DFT results

formula	symmetry	case	functional	remark	result	measured
Ta2FeBiO8	Cm, No. 8	-	PET-OMat-S (machine-learned potential)	-	lowest zone-center optical phonon frequency (negative if imaginary) 53.28 cm-1	-
CaIrS2O	Cmcm	at 5 GPa	DFT-r2SCAN	-	computed E_gap 0.00 eV	-
VZr2N3	P-3m1	-	DFT-PBEsol	doubtful	density of states N(E) averaged over approximately E_F ± 0.2 eV 0.500 states/eV per atom	-
MnHg5Se2Te4	Cm, No. 8	-	DFT-PBE	-	net spin moment 0.41 μB per atom	-
Al6Cu3Pt	Pm, No. 6	uniaxial strain ∥ [001]: +2%, transverse dimensions constant	DFT (LDA)	-	density of states N(E) averaged over approximately E_F ± 0.2 eV 0.274 states/eV per atom	-
LuInO3	I4/mcm	-	MACE-MPA-0 (machine-learned potential)	-	formation enthalpy -2.35 eV/atom	-
Ru3IrSi4	Pm, No. 6	-	DFT-r2SCAN	-	density of states N(E) averaged over approximately E_F ± 0.2 eV 0.445 states/eV per atom	-
RuSi2	Fm-3m	-	r²SCAN+rVV10	-	volume 14.9 Å^3/atom	-
hafnium diboride	P6/mmm, No. 191	with the lattice vectors of AlB2	DFT-r2SCAN	-	density of states N(E) averaged over approximately E_F ± 0.2 eV 0.079 states/eV per atom	-
HfNF	F-43m, No. 216	-	rSCAN	without LO-TO splitting	highest optical phonon frequency at Γ 560 cm-1	-
PbSnO2	P4/nmm	+1.6% biaxial strain in the (001) plane	HSE06@PBE	-	computed minimum direct energy gap 2.530 eV	-
InSc2YN4	Cmme, No. 67	-	DFT-PBE	doubtful	harmonic mean of the directional hole effective masses 0.343 m_0	-
HgCs2GeBr6	P4/mmm, No. 123	biaxially strained by -3% in the (001) plane	MS2	-	computed E_gap 0.00 eV	-
Hf3Ge3N8	R-3m, No. 166	-	MACE-MPA-0 (machine-learned potential)	-	formation enthalpy -0.76 eV/atom	-
Mg3Zn2O5	R-3m	-	SevenNet-l3i5 (machine-learned potential)	-	modulus of rigidity (Hill average) 77.99 GPa; E_Hill 200.1 GPa; elastic stiffness c11 273.1 GPa; elastic stiffness c12 97.85 GPa; elastic stiffness c13 88.68 GPa; elastic stiffness c33 285.8 GPa	-
Mo4TaTi	Amm2, No. 38	under uniaxial strain of +1.6% in the [001] direction	DFT-PBE	-	volume 16.2 Å^3/atom	-
Sb2Se2Te	R3m, No. 160	biaxially strained by -1% in the (0001) plane	PBE+D3(BJ)	-	lowest zone-center optical phonon frequency (negative if imaginary) 51.33 cm-1	-
CuPt-ordered InAs0.5Sb0.5	R3m, No. 160	-	DFT-PBE	-	volume 33.4 Å^3/atom	-
TiVSSe3	P3m1, No. 156	-	DFT (LDA)	doubtful: it includes the strain energy of another functional's geometry	formation enthalpy -1.07 eV/atom	-
tungsten trioxide	Pm-3m, No. 221	biaxially strained by +2% in the (001) plane	PET-OMAD-S (machine-learned potential)	-	volume 14.3 Å^3/atom	unstrained WO3 (P21/c): volume = 13.22 Å³/atom (diffraction)
ordered In0.5Al0.5Sb	R-3m, No. 166	-	DFT-PBEsol	-	volume 25.3 Å^3/atom	-
TaHfSe2Te2	-	ultrathin sheet, with the lattice vectors of HfVSe2Te2	DFT-PBEsol	doubtful	work function Φ 4.75 eV	-
CuAl	Pm-3m, No. 221	-	DFT-r2SCAN	doubtful: it includes the strain energy of another functional's geometry	energy difference ΔE with respect to the P-1 phase 64.94 meV per atom	-
AlIn2P2As	Imm2, No. 44	with the lattice vectors of In2GaP2As	mBJ	-	electron effective mass 0.14 m_0	-